Crystal & Symmetry & System & lab value & Theory & Remark & Result \\
\hline
KScHf$_2$O$_6$ & I$\bar{4}$2m & - & - & PBE & - & calculated bandgap 3.24 eV \\
cubic spinel cadmium indate & - & - & - & PBE & doubtful & harmonic mean of the directional hole effective masses 3.485 m_0 \\
PdNi3 & Cmmm & +1% uniaxial strain along [001] & unstrained Ni0.75Pd0.25 (alloy, Fm-3m): saturation moment per atom = 0.59 μB & PW91 & - & magnetic moment 0.59 μ_B/atom \\
Cd6S5Se & P-3m1 & - & - & MACE-MPA-0 (machine-learned potential) & - & elastic stiffness c44 30.67 GPa; ν$_{VRH}$ 0.311; aggregate compressional wave velocity V$_P$ 4.264 km s⁻¹; transverse acoustic velocity v$_T$ in polycrystalline form 2.234 km s⁻¹; Θ$_D$ (elastic) 268.3 K \\
Nb$_3$TaO$_8$ & C222 & - & - & PBE & doubtful: the average over energy may be far from the value at the Fermi level itself, and can even change the other way & DOS within ~0.4 eV of E$_F$ 0.212 states/eV per atom \\
MoTiN2 & P4/mmm & - & - & LAK & doubtful: it includes the strain energy of another functional's geometry & heat of formation -0.91 eV atom⁻¹ \\
CoNi$_2$Cu$_2$ & R$\bar{3}$m & - & - & PET-OMat-S (machine-learned potential) & - & lowest ω$_{opt}$(Γ) (< 0 if imaginary) 77.73 cm^-1 \\
BaCr2Ga2O7 & C2/c & - & - & r2SCAN & - & largest atomic spin magnetic moment 2.870 μ_B \\
TiSi$_2$C$_2$Sn & P3m1 & at 2 gigapascals & - & vdW-DF & doubtful & spin polarization around the Fermi energy 25.29 % \\
CrN (chromium nitride) & I4/mmm & uniaxial [001] strain of -1% & - & revPBE & doubtful & DOS within ~0.4 eV of E$_F$ 0.515 states/eV per atom \\
Ti$_3$MoSi$_4$ & Pmmm & - & - & LDA & - & lowest ω$_{opt}$(Γ) (< 0 if imaginary) 49.81 cm^-1 \\
HfZrS$_4$ & C2/m & under biaxial strain of +0.5% in the (100) plane & - & PBE+D3(BJ) & - & average volume per atom 21.8 Å³ per atom \\
ScInGa$_2$O$_6$ & P3m1 & - & - & r²SCAN0 & - & calculated bandgap 4.77 eV \\
MnI2 & - & sheet, -2% uniaxial strain along a shortest lattice vector & - & PBE & - & electron affinity (EA) 4.07 eV \\
cubic strontium hafnate & Pm$\bar{3}$m & - & - & PBE & - & bulk modulus 162 GPa \\
Pb$_6$O & P$\bar{3}$1c & - & - & PW91 & - & DOS within ~0.4 eV of E$_F$ 0.454 states/eV per atom \\